calcite-type ScBO₃ by r²SCAN+rVV10 -> ΔEf -3.32 eV/atom
MnRhBe₂ (Fm3̄m, no. 225) by DFT-r2SCAN -> ΔEf -0.49 eV/atom
TiCoRuAl (F-43m) by DFT-r2SCAN -> ΔEf -0.74 eV/atom
rock-salt ScP (Fm-3m) by DFT-r2SCAN -> ΔEf -1.69 eV/atom [measured: formation enthalpy = -343 kJ/mol (298 K, Knudsen effusion at 1767-2209 K)]
CaNi₂P₄ (Fddd, no. 70) by DFT-r2SCAN -> ΔEf -0.70 eV/atom
NaAgF₂ (R3̄m, no. 166) by DFT-r2SCAN -> ΔEf -2.05 eV/atom
Sr2Ge2Se5 (P21/c) by r²SCAN+rVV10 -> ΔEf -1.25 eV/atom
Bi₃FeO₇ (P2₁, no. 4) by r²SCAN+U -> ΔEf -1.30 eV/atom